With HSEsol, we obtain for orthorhombic RhTaO4 (space group Pca21) a net magnetization of 0.00 μ_B/atom.
Calculations on Ca3(BO3)2 (space group R-3c) with a hybrid's calculation of manganese's light (HSE06 ΔSCF on r2SCAN+U's structure, scaled to measurement) yield a luminescence energy of divalent manganese of 2.24 eV.
With DFT-r2SCAN, we obtain for hexagonal Nb14CrB30 (space group P6/mmm) a maximum local moment m_max of 2.70 Bohr magnetons, a saturation magnetic polarisation Js of 0.09 T, an absolute value of the spin polarization at EF of 11 % and a FM stabilisation energy against the most favourable competing order of 12 meV per magnetic atom.
With DFT-r2SCAN, we obtain for rhombohedral Ta8Ni32Zn8C (space group R3m) (nonmagnetic calculation) a ΔEf of -0.16 eV/atom.
With DFT-r2SCAN, we obtain for the (111) surface of tetragonal Si(CN2)2 (space group P-4n2) an IP of 4.77 eV.
Calculations on trigonal ZnBe3Te4 (space group P3m1) with r2SCAN+rVV10 yield a modulus of elasticity in shear of 36 GPa and a Young's modulus of 90 GPa.
Calculations on cubic ScCo3C (space group Pm-3m) with DFT-r2SCAN yield a maximum local moment m_max of 1.24 Bohr magnetons, a saturation magnetic polarisation Js of 0.66 T, an absolute value of the spin polarization at EF of 28 % and a FM stabilisation energy against the most favourable competing order of 20 meV per magnetic atom.
Calculations on the (110) surface of tetragonal VW4Ge3 (space group I4/mcm) with DFT-r2SCAN yield a WF of 4.73 eV.
With DFT-r2SCAN, we obtain for the (10-11) surface of hexagonal Cs3K3Ge4O (space group P63mc) (remark: may be polar) a specific surface energy of 0.29 J/m².
Calculations on the (010) surface of monoclinic Bi2BeTaVO9 (space group Cm) with HSE06, as a correction to r2SCAN+rVV10 yield an ionization energy (HSE06) of 9.96 eV and a HSE06 electron affinity of the most stable surface of 7.52 eV.
Calculations on the (111) surface of cubic CaCu3O4 (space group Pm-3n) with r2SCAN+U yield a specific surface energy of 1.31 J/m².
Calculations on tetragonal BaTi4O6 (space group P4/mmm) (double counting: following, kelvin: 600) with r2SCAN+DMFT at 600 K, paramagnetic yield a theoretical paramagnetic-phase band gap from dynamical mean-field theory of 0.0 eV and a mass enhancement m*/m from DFT+DMFT of 1.31.
With DFT-r2SCAN, we obtain for the (100) surface of cubic Ti3TaIr2O (space group Fd-3m) a WF of 3.60 eV.
Calculations on rhombohedral ScCuSb (space group R3m) with DFT-r2SCAN yield a modulus of elasticity in shear of 50 GPa and a Young's modulus of 127 GPa.
With DFT-r2SCAN, we obtain for hexagonal YNi4In (space group P63mc) a bulk modulus B of 145 GPa.
With DFT-r2SCAN, we obtain for rhombohedral InTi4S8 (space group R-3m) a modulus of elasticity in shear of 30 GPa and a Young's modulus of 68 GPa.